Compound, Symmetry, System, Method, Remark, Result, expt.
GaB2AsSb2, Imm2, -, WC, -, effective mass of electrons 0.30 mₑ, -
InGa2P3, Imm2, -, HSE06@PBE, -, calculated min. direct gap 2.105 eV, -
InGa2AlO6, R3, -3% (0001) biaxial strain, MACE-MPA-0 (machine-learned potential), -, mean atomic volume 10.0 Å3/atom, -
ordered Sn0.5Si0.5O2, Cmmm, lattice parameters set to SnGeO4 values, DFT-PBE, without LO-TO splitting, highest phonon wavenumber at q = 0 (without LO–TO splitting) 704 cm⁻¹, -
GeSnMgO3, Pmm2, 12 GPa, MACE-MPA-0 (machine-learned potential), -, mean atomic volume 12.7 Å3/atom, -
ordered Hf0.5Ti0.5Si, Pmc21, -2% axial strain in the [010] direction, DFT-PBE, -, density of electronic states g(E) within roughly 0.2 eV on either side of the Fermi level 0.258 states/eV per atom, -
In2GaP3, Cm, -1% biaxial strain in the (001) plane, DFT (LDA), -, "direction-averaged hole mass mh (harmonic mean) 0.159 mₑ; energy relative to the unstrained structure 2.415 meV atom⁻¹; average in-plane normal stress (+ tensile, − compressive) -1.647 GPa", -
D019 Ti3Ga, P63/mmc, -, TPSS, doubtful, density of electronic states g(E) within roughly 0.2 eV on either side of the Fermi level 0.734 states/eV per atom, -
AlWMo2, P2/m, +0.8% (100) biaxial strain, DFT-r2SCAN, -, a 2.699 Å; b-axis length 4.433 Å; c 5.356 Å; density 10.66 g/cm³; mean distance to the closest neighbouring atom 2.667 Å; distance from tungsten to the closest atom in its first coordination shell 2.699 Å, -
Ti (titanium), Im-3m, -, SCAN, doubtful: the cell is unstable against strain in DFT, second-order elastic constant C11 66.39 GPa; second-order elastic constant C12 120.7 GPa; second-order elastic constant C44 35.84 GPa, -
Co3Ni2Si10, Immm, +2% (001) biaxial strain, DFT-PBEsol, -, "density of electronic states g(E) within roughly 0.4 eV on either side of the Fermi level 0.229 states/eV per atom; energy relative to the unstrained structure 9.662 meV atom⁻¹; average in-plane normal stress (+ tensile, − compressive) 6.347 GPa", -
ordered ZnTe0.75S0.25, Cm, ordered P1 structure with 46% unlike-atom pairs, Stillinger-Weber (force field), -, mean atomic volume 26.1 Å3/atom, -
ZnGeO3 (zinc metagermanate), Cm, -, SevenNet-l3i5 (machine-learned potential), -, mean atomic volume 11.5 Å3/atom, -
famatinite-type Cu3AsSe4, -, -, DFT-r2SCAN, -, density of electronic states g(E) within roughly 0.2 eV on either side of the Fermi level 0.258 states/eV per atom, -
WGeSi, Cmcm, +1.6% axial strain in the [100] direction, SCAN, doubtful, density of electronic states g(E) within roughly 0.2 eV on either side of the Fermi level 0.089 states/eV per atom, -
Mn2FeNi3, Pmmm, -, vdW-DF-cx, -, magnetic moment per atom 1.04 μB per atom, -
SnSi3CGe3, Cm, -0.75% biaxial strain in the (001) plane, GFN1-xTB (tight binding), -, mean atomic volume 20.0 Å3/atom, -
Au3In2Ag, C2/m, 6 GPa, DFT-PBEsol, doubtful: two programs disagree under PBEsol, mean atomic volume 17.8 Å3/atom, -
Mn3CoNi8, Pmmm, -, DFT-PBEsol, -, ΔEf -0.06 eV atom⁻¹, -
ordered Cd0.5Zn0.5Se, P-4m2, +1% (001) biaxial strain, r²SCAN+rVV10, -, effective mass of electrons 0.10 mₑ, -
La2RuAlO6, P4/mmm, -, DFT-r2SCAN, -, magnetic moment per atom 0.10 μB per atom, -
ordered AlP0.75As0.25, P-4m2, -, DFT-PBEsol, -, lowest zone-center optical phonon frequency (negative if imaginary) 91.94 cm⁻¹, -
Cr2OTeI2, Pmm2, -, DFT-PBEsol, -, magnetic moment per atom 1.02 μB per atom, -
cubic perovskite BaRuO3, Pm-3m, -, DFT-PBEsol, -, magnetic moment per atom 0.25 μB per atom, saturation moment per atom = 0.16 μB (3C cubic perovskite)
Co6Pd, C2/m, "(001) biaxial strain, ε∥ = +2.4%, ε⊥ = 0", DFT-PBEsol, -, mean distance to the closest neighbouring atom 2.431 Å; distance from palladium to the closest atom in its first coordination shell 2.561 Å; first-shell Pd bond distance (max.) 2.588 Å, -
ZrTa5C6, P-3m1, -, DFT-PBE, -, a 3.189 Å; c 15.63 Å; density 12.88 g/cm³; mean distance to the closest neighbouring atom 2.244 Å, -
Lu2Ge2O5, P-3m1, -, PBE0@PBE, -, calculated min. direct gap 2.555 eV, -
TiVGe2, Pmmm, 1.5 GPa, DFT-PBE, -, mean atomic volume 15.2 Å3/atom, -
1T-SnSe2, P-3m1, +3% shear strain between [1-100] and [11-20], PBE+D3, -, lowest zone-center optical phonon frequency (negative if imaginary) 118.1 cm⁻¹, -
In2GaSb3, P3m1, -3% axial strain in the [0001] direction, SevenNet-l3i5 (machine-learned potential), -, mean atomic volume 34.0 Å3/atom, -
hcp Ag, P63/mmc, started as hcp, WC, doubtful: it includes the strain energy of another functional's geometry, energy relative to the face-centred cubic (fcc) structure 4.57 meV atom⁻¹, -
SnHgSeTe, -, "sheet, biaxial strain ε∥ = +2.25%", DFT-r2SCAN, doubtful, E_vac − E_VBM 5.09 eV, -